Computed values

Q: What does sX-LDA give for RbCd4P2As [P4/mmm]?
A: The average electron effective mass is 0.08 mₑ.

Q: What does r2SCAN+D4 give for SrAl2O4 (strontium aluminum oxide) [C2, #5] (ε_biax = +1.5% in the (010) plane, all other strains zero)?
A: The direction-averaged optical dielectric constant is 2.732 and the n_∞ (orientational average) is 1.653.
Experimentally, unstrained SrAl2O4 (P21) has a refractive index of 1.649 (at 589 nm, least principal value).

Q: What does DFT-PBEsol give for the Ti-Mo compound Ti3Mo4 [R3m, #160]?
A: The density of states within about 0.2 eV of the Fermi energy is 1.024 states/eV per atom, the modulus of rigidity (Hill average) is 63.83 GPa, the polycrystalline Young's modulus (Hill) is 172.9 GPa, the second-order elastic constant C11 is 282.7 GPa, the second-order elastic constant C12 is 162.6 GPa and the second-order elastic constant C13 is 149.0 GPa.

Q: What does DD-RSH-CAM give for Ca2SSe [R-3m, #166]?
A: The theoretical direct band gap is 4.563 eV.

Task: estimate the DFT-PBEsol result for AlTeS [Cmcm, #63] (at 4.5 GPa) (remark: without LO-TO splitting).
Answer: maximum zone-center phonon frequency (no LO-TO splitting) 379 cm⁻¹

Task: estimate the DFT (LDA) result for Ga5Al3As8 (gallium aluminum arsenide) [P3m1, #156].
Answer: formation enthalpy -0.38 eV atom⁻¹

Q: What does vdW-DF2 give for PbZnSnS3 (lead zinc tin sulfide) [P3m1, #156] (remark: doubtful: it relaxed to a cell whose proportions differ from the given one's by over 8%)?
A: The average volume per atom is 27.9 Å³/atom.

Task: estimate the LDA (VWN) result for SrPdSb [P63/mmc].
Answer: density of states within about 0.2 eV of the Fermi energy 0.814 states/eV per atom

Task: estimate the DFT-HSE06 result for LaGaSeS [Pm, #6].
Answer: theoretical bandgap 1.08 eV

Q: What does DFT-PBEsol give for SnGeSi [C2/m, #12] (biaxially strained by -0.8% in the (100) plane)?
A: The theoretical bandgap is 0.00 eV.

Task: estimate the DFT-PBEsol result for Ni5Ge [Cmmm] (remark: without LO-TO splitting).
Answer: maximum zone-center phonon frequency (no LO-TO splitting) 296 cm⁻¹

Q: What does DFT-PBEsol give for the Mg-Zn compound MgZn5 [P-6m2, #187]?
A: The average volume per atom is 15.2 Å³/atom.

Task: estimate the DFT-HSE06 result for La4S2TeSeH4 [C2/m, #12] (biaxially strained by +0.8% in the (001) plane).
Answer: theoretical bandgap 2.77 eV

Task: estimate the DFT (LDA) result for Ti2NbSi2 (titanium niobium silicide) [P4/mbm, #127].
Answer: density of states within about 0.2 eV of the Fermi energy 0.455 states/eV per atom

Task: estimate the DFT-PBEsol result for Ba2ErSbO6 [Fm-3m, #225].
Answer: net spin moment 0.30 μB per atom

Q: What does PBEsol+U+SOC give for NiSiO3 [R-3, #148] (-0.75% [0001] uniaxial strain)?
A: The net spin moment is 0.40 μB per atom.

Q: What does GLLB-SC give for MgMoN2 (magnesium molybdenum nitride) [P63/mmc, #194] (at 6 GPa)?
A: The theoretical direct band gap is 2.037 eV.

Q: What does DFT-PBEsol give for YLuAgO2 (yttrium lutetium silver oxide) [I4mm, #107]?
A: The second-order elastic constant C33 is 129.4 GPa, the second-order elastic constant C44 is 21.31 GPa, the Poisson's ratio ν_H in the Hill approximation is 0.310, the aggregate compressional wave velocity V_P is 4.198 km s⁻¹, the isotropic aggregate V_S is 2.201 km s⁻¹ and the Debye characteristic temperature from elastic data is 284.4 K.

Q: What does DFT-HSE06 give for Ca2CO4 [Pnma]?
A: The theoretical direct band gap is 5.643 eV.

Q: What does DFT-PBEsol give for Ti2W2Co2CuPt [Fmmm, #69]?
A: The compression modulus is 239 GPa.

Q: What does DFT-r2SCAN give for Sc2MnAuC (scandium manganese gold carbide) [P4/mmm, #123] (at 6 GPa) (remark: not the ground state)?
A: The density of states within about 0.2 eV of the Fermi energy is 0.430 states/eV per atom, the electron spin polarization in an energy window around E_F is 11.01 % and the highest spin magnetic moment among all atomic sites is 3.136 μ_B.

Q: What does DFT-PBEsol give for the Ti-Nb-Ir compound TiNbIr6 [P4/mmm, #123]?
A: The electron-phonon resistivity at 300 K is 9.8 uOhm cm.

Q: What does BLYP give for SiO2 [C2221, #20] (+3% [001] uniaxial strain)?
A: The theoretical direct band gap is 5.703 eV.
In experiments on unstrained SiO2 (P42/mnm), the optical gap is 8.75 eV (single crystal, 290 K, optical absorption threshold).

Task: estimate the MS-B86bl result for the Y-Co-Al compound Y2Co3Al [R-3m, #166].
Answer: density of states within about 0.2 eV of the Fermi energy 0.847 states/eV per atom

Q: What does DFT-PBEsol give for ZnIn2SnO6 (zinc indium tin oxide) [R3, #146] (-2.4% [0001] uniaxial strain)?
A: The theoretical direct band gap is 1.268 eV.

Task: estimate the DFT-r2SCAN result for K3Mg2BiO6 (potassium magnesium bismuth oxide) [C2/m, #12].
Answer: average electron effective mass 0.53 mₑ

Task: estimate the PET-OMat-S (machine-learned potential) result for Cu3Y3SeS5 [P31m].
Answer: second-order elastic constant C11 60.71 GPa, second-order elastic constant C12 47.34 GPa, second-order elastic constant C13 45.97 GPa, second-order elastic constant C33 50.22 GPa and second-order elastic constant C44 -8.00 GPa

Q: What does OFR2 give for AuTi2As3 (gold titanium arsenide) [P-4m2, #115]?
A: The average volume per atom is 17.1 Å³/atom.

Q: What does evGW0@r2SCAN give for In4Ga2P3As3 [P3m1, #156]?
A: The theoretical direct band gap is 0.852 eV.

Task: estimate the SCAN result for the Cu-Ni-Ga-Al compound CuNiGaAl [P4mm, #99].
Answer: average volume per atom 12.2 Å³/atom

Q: What does PBE0-1/3 give for AgInSnTe3Se [P1, #1]?
A: The theoretical direct band gap is 2.614 eV.

Q: What does DFT-r2SCAN give for Ag3AlGa2Se6 [P31m]?
A: The orientationally averaged effective hole mass (harmonic average) is 0.464 mₑ.